First-principles data

Re4S3Se2Te3 (P3m1, trigonal) by PBE+D3(BJ) -> electronic density of states near the Fermi level (within about 0.4 eV) 0.762 states/eV per atom
AlGaHfMoO8 (Cm, monoclinic) by vdW-DF-C09 (remark: doubtful) -> electron band mass 2.27 m_e
CuInO2 (P4mm, tetragonal), in the CuGaO2 lattice by DFT-LDA -> electronic density of states near the Fermi level (within about 0.2 eV) 0.327 states/eV per atom, avg. Fermi velocity v_F 5.290 10⁵ m/s
SSeZr (P3m1, trigonal) by rev-vdW-DF2 -> average volume per atom 23.8 Å3/atom
AlGa3P3Sb (R3m, rhombohedral) by GFN1-xTB (tight binding) -> B_0 68 GPa
Co4Fe5Mn (P4/mmm, tetragonal) by GGA-PBEsol (remark: doubtful) -> lattice parameter c 14.02 angstrom
TaP (P-6m2), on the lattice of MoP by r²SCAN -> electronic density of states near the Fermi level (within about 0.2 eV) 0.148 states/eV per atom
MgCd3Zn3Se7 (R3m), +1.5% biaxial strain in the (0001) plane by DFT-LDA -> electron band mass 0.08 m_e
CdCu2MgO4 (Pm, monoclinic), Pm site ordering, fraction of unlike pairs = 62% by HSEsol -> max. atomic spin moment m_s 0.800 μB
Hg4SSe3 (P3m1, trigonal), (0001)-plane biaxial strain: +1.2% by AM05 -> average volume per atom 28.2 Å3/atom
greenockite (CdS), (0001)-plane biaxial strain: -1.6% by GGA-PBE (remark: without LO-TO splitting) -> highest optical phonon frequency at Γ 288 cm⁻¹ [expt.: CdS (F-43m): highest zone-centre phonon = 246 cm⁻¹ (film, 4.1 nm, 100 K, in situ resonant Raman)]
β-NaFeO2-type MgN2Si, -1% strain applied along the [100] axis by GGA-PBE -> reciprocal of the direction-averaged inverse hole effective mass 1.443 m_e, ΔE vs. the undeformed cell 0.846 meV atom⁻¹, axial stress under uniaxial loading (tensile positive) -2.403 GPa